D019 SnTi₃ (P6₃/mmc, No. 194); LAK; electronic density of states near the Fermi level (within about 0.2 eV) 0.919 states/eV per atom
cubic Ag₂LiP (Fm3̄m, No. 225); PBEsol; electronic density of states near the Fermi level (within about 0.2 eV) 0.124 states/eV per atom
trigonal MoNbS₄ (P3̄m1, No. 164); MACE-MPA-0 (machine-learned potential) (remark: doubtful: it includes the strain energy of another functional's geometry); E_form -0.91 eV atom⁻¹
trigonal ordered Mg₀.₃₇₅Cd₀.₆₂₅O (P3m1, No. 156); LDA (remark: doubtful: the gap is so narrow that the bands may be crossed or inverted); calculated bandgap energy 0.12 eV
tetragonal In₃GaAs₂Bi₂ (P4̄m2, No. 115); PBE (remark: doubtful); C44 18.36 GPa; Poisson's ratio νH in the Hill approximation 0.337; polycrystalline P-wave velocity 3.088 km/s; polycrystalline shear wave velocity 1.530 km/s; Debye temperature from elastic wave velocities 159.2 K
cubic gold (Au) (Im3̄m, No. 229); LDA; average volume per atom 16.6 A^3/atom [experimental value: Au (Fm-3m): volume = 16.96 Å³/atom (diffraction)]
Zr3N4 (I-43d); r²SCAN+rVV10; average volume per atom 15.8 A^3/atom
trigonal gallia (Ga₂O₃) (P3̄m1, No. 164); PBE; B0 52 GPa [experimental value: Ga2O3 (β, C2/m): bulk modulus = 185 GPa (Voigt average from measured single-crystal stiffnesses)]
B2 RuAl; MS2; average volume per atom 13.3 A^3/atom [experimental value: volume = 13.39 Å³/atom (diffraction)]
TaNb2W4Al (P4/mmm), +1.2% biaxial strain in the (110) plane; PET-MAD-S 1.6 (machine-learned potential); strain energy 4.395 meV atom⁻¹; mean in-plane stress (negative in compression) 3.452 GPa
InGaSe2, sheet, on the lattice of InGaS2; WC (remark: doubtful); conduction band minimum below the vacuum level 4.00 eV
PbSi2Ge3 (Cm), on the lattice of SnSi2Ge3; RPBE; electronic density of states near the Fermi level (within about 0.4 eV) 0.077 states/eV per atom